formula; symmetry; system; method; remark; result; observed
2-manganese tetraphosphide; -; +1% biaxial strain in the (010) plane; DFT-LDA; -; computed minimum direct band gap 0.657 eV; unstrained MnP4 (monoclinic 8-layer (8L), C2/c): band gap = 0.28 eV (single crystal, thermal gap, twice the resistivity activation energy, resistivity vs temperature)
rock-salt CdS; Fm-3m; -0.5% biaxial strain in the (110) plane; GGA-PBEsol; without LO-TO splitting; highest Γ-point phonon frequency 154 cm^-1; CdS (F-43m): highest zone-centre phonon = 246 cm⁻¹ (film, 4.1 nm, 100 K, in situ resonant Raman)
RhRu2; #194; -; GGA-PBEsol; -; volume 13.4 A^3/atom; -
PbSn3Se3S; Amm2; -; SOGGA11; doubtful: the cell and its end members may not have kept one structure; ΔE_mix vs. Cmmm PbSn3Se4 and Cmmm PbSn3S4 2.410 meV per atom; -
CaMg5P4; P-3m1; +1.6% biaxial strain in the (0001) plane; SevenNet-l3i5+D3(BJ) (machine-learned potential); -; frequency of the lowest Γ-point optical mode (negative values denote imaginary frequencies) 84.56 cm^-1; -
wurtzite-kesterite copper zinc silicon sulfide; -; +2% uniaxial strain along [100], other dimensions held; r²SCAN; without LO-TO splitting; highest Γ-point phonon frequency 499 cm^-1; -
BaPdAs2; Cmcm; on the lattice of BaPdSb2; HSE; -; computed VBM–CBM gap 0.00 eV; -
rhombohedral aluminium carbide; #166; -3% biaxial strain in the (10-10) plane; r²SCAN; -; volume 10.9 A^3/atom; unstrained Al4C3 (R-3m): volume = 11.42 Å³/atom (diffraction)
BaNaAs; #129; -; GGA-PBEsol; -; volume 29.5 A^3/atom; -
2H-gallium(III) phosphide; -; +1.5% biaxial strain in the (10-10) plane; r²SCAN; -; static ε_r 11.4; unstrained GaP (zincblende, F-43m): static permittivity = 11.1 (300 K)
Al7CuLa2; #99; -; r2SCAN+rVV10; -; formation energy -0.46 eV/atom; -
Mo4CoNb; #35; -; SevenNet-l3i5 (machine-learned potential); -; "modulus of rigidity (Hill average) 47.61 GPa; modulus of elasticity (Hill average) 133.8 GPa; isotropic Poisson ratio (VRH) 0.405; longitudinal wave velocity of the polycrystalline aggregate 5.560 km/s; transverse elastic wave velocity in the polycrystal 2.217 km/s; elastic Debye temperature θ_D 301.2 K"; -
Ca3BPO3; P63/mmc; -; DD-r2SCANH; -; computed minimum direct band gap 4.093 eV; -
AuNiCa; #74; -; PET-OMat-S (machine-learned potential); without LO-TO splitting; highest Γ-point phonon frequency 218 cm^-1; -
Nb2SrBa3O9; #164; -1.5% biaxial strain in the (10-10) plane; SCAN0; -; computed VBM–CBM gap 5.60 eV; -
ZnMnO2; #115; -; r²SCAN; -; "density 5.042 g/cm^3; nearest-neighbor distance averaged over all atoms 1.997 Å; avg. distance from Zn to its 4 NNs 1.981 Å; avg. distance from Mn to its 4 NNs 2.044 Å"; -
CdLiKO2; #156; -; r²SCAN; -; volume 14.5 A^3/atom; -
ZrS2 (zirconium(IV) sulfide); #186; -3% biaxial strain in the (0001) plane; HSE06+D3; -; volume 22.4 A^3/atom; -
CaMgAgLa; Imm2; -; HSE; -; "N(E) within ~0.4 eV of E_F 0.677 states/eV per atom; highest Γ-point phonon frequency of the simulation cell 205.3 cm^-1; ΔE_mix vs. Fm-3m CaMg2La and Fm-3m CaAg2La 39.24 meV per atom"; -
Pd4SO3; I-42m; -; GGA-PBEsol; -; volume 13.6 A^3/atom; -
AlCaAsO; #186; -; DFT-LDA; -; volume 17.8 A^3/atom; -
ordered Zn0.5Hg0.5S; #31; +1.5% biaxial strain in the (001) plane; r²SCAN; without LO-TO splitting; highest Γ-point phonon frequency 317 cm^-1; -
1T-tin(IV) selenide; #164; +2.25% shear strain between [11-20] and [0001]; optB88-vdW; -; frequency of the lowest Γ-point optical mode (negative values denote imaginary frequencies) 116.2 cm^-1; -
Ga3Al2P2Sb3; R3m; -; optB88-vdW; -; volume 26.5 A^3/atom; -
Ga3InP2Sb2; #115; -; r²SCAN; -; computed VBM–CBM gap 0.40 eV; -
LaAgTe2; #166; -; PET-OMat-S+D3(BJ) (machine-learned potential); -; "C44 7.37 GPa; isotropic Poisson ratio (VRH) 0.382; longitudinal wave velocity of the polycrystalline aggregate 3.052 km/s; transverse elastic wave velocity in the polycrystal 1.335 km/s; elastic Debye temperature θ_D 144.1 K"; -
Sn2Ag2Ba; #139; -1.5% biaxial strain in the (100) plane; HSE; without LO-TO splitting; highest Γ-point phonon frequency 168 cm^-1; -
chalcopyrite ZnGeSb2; #122; -3% biaxial strain in the (001) plane; GGA-PBEsol; without LO-TO splitting; highest Γ-point phonon frequency 228 cm^-1; -
Cr3Si-type PtTi3; -; +4.5% shear strain between [001] and [110]; GGA-PBEsol; without LO-TO splitting; highest Γ-point phonon frequency 314 cm^-1; -
IrTi2Mg; #225; on the lattice of MgSc2Ir; AM05+SOC; -; "N(E) within ~0.2 eV of E_F 1.305 states/eV per atom; average Fermi velocity 1.686 10⁵ m/s"; -
titania-II; #60; +3.6% shear strain between [001] and [100]; HISS; -; computed minimum direct band gap 5.003 eV; unstrained TiO2 (anatase, I41/amd): smallest direct gap = 3.5 eV
L12-ordered CuAu3; -; -; GGA-PBEsol; -; frequency of the lowest Γ-point optical mode (negative values denote imaginary frequencies) 87.07 cm^-1; -